Simulation summary

compound  symmetry  case  method  result  experimental value
TiMoN  I4₁md  +1.6% biaxial strain in the (001) plane, other dimensions held  DFT (PBE)  ⟨dNN⟩ 2.046 Å; minimum first-shell coordination distance d_min of Ti 2.036 Å; longest Ti–neighbour distance in the first coordination sphere 2.149 Å  -
CdSc₂Si₂O₈  P-3c1  -  MACE-MPA-0 (machine-learned potential)  formation energy from the elements -2.92 eV/atom  -
strontium hafnate  R3m  at 5 GPa  B3LYP  calculated VBM–CBM gap 5.77 eV  SrHfO3 (cubic perovskite, Pm-3m) at ambient pressure: band gap 6.1 eV
Co3Ni2Si10  R-3m  -4.5% biaxial strain in the (11-20) plane  DFT (PBEsol)  average DOS within approximately ±0.4 eV of the Fermi level 0.210 states/eV per atom  -
In₃NPAs  Cm  -  MACE-MPA-0 (machine-learned potential)  mean atomic volume 23.3 A^3/atom  -
ThCo₃  R-3m  -  DFT (r2SCAN)  net magnetic moment μ 0.70 μ_B/atom  -
H₂Mg₂SiO₅  Imm2  +2% biaxial strain in the (001) plane  HSE06@PBE  calculated VBM–CBM gap 6.15 eV  -
ZnCdSSe  Pm  +2% uniaxial strain along [010], other dimensions held  DFT (r2SCAN)  effective mass of electrons 0.14 m₀  -
Si₇Ge  P-43m  -1.2% biaxial strain in the (001) plane  Tersoff (force field)  energy relative to the unstrained structure 2.690 meV/atom; mean in-plane stress σ∥ (positive = tensile) -1.764 GPa  -
Bi3SbTe6  R3m  -1% biaxial strain in the (0001) plane  PET-MAD-S 1.6+D3(BJ) (machine-learned potential)  energy relative to the unstrained structure 1.158 meV/atom; mean in-plane stress σ∥ (positive = tensile) -0.549 GPa  -
TeSnO₄  Cmmm  -  DFT (PBEsol)  ρ 6.437 g/cm³; ⟨dNN⟩ 2.098 Å; unit-cell edge length a 6.957 Å; unit-cell edge length b 6.973 Å; length of lattice vector c 3.300 Å; mean distance d_avg of the 6 nearest atoms from the Sn site 2.093 Å  -
ThGa2  P6/mmm  -0.75% biaxial strain in the (0001) plane  DFT (PBEsol)  average DOS within approximately ±0.2 eV of the Fermi level 0.250 states/eV per atom; average electron speed at the Fermi level 4.750 10⁵ m/s; energy relative to the unstrained structure 1.428 meV/atom; mean in-plane stress σ∥ (positive = tensile) -1.439 GPa  -
Cd₃S₂Se  P3m1  -1% biaxial strain in the (0001) plane  PET-MAD-S 1.6+D3(BJ) (machine-learned potential)  mean atomic volume 25.8 A^3/atom  -
Li₂AuBi  Fm-3m  -  DFT (PBE)  mean atomic volume 18.6 A^3/atom  Li2AuBi (F-43m): volume 18.38 Å³/atom (diffraction)
wurtzite gallium nitride  -  -2.4% uniaxial strain along [1-100]  DFT (PBEsol)  average strain perpendicular to the loading direction 0.609 %  -
MnCoAgSn  F-43m  +1.6% uniaxial strain along [111]  WC  average DOS within approximately ±0.2 eV of the Fermi level 0.797 states/eV per atom; average electron speed at the Fermi level 3.715 10⁵ m/s; spin polarization near EF -37.02 %; largest local magnetic moment (spin contribution) 3.402 μB  -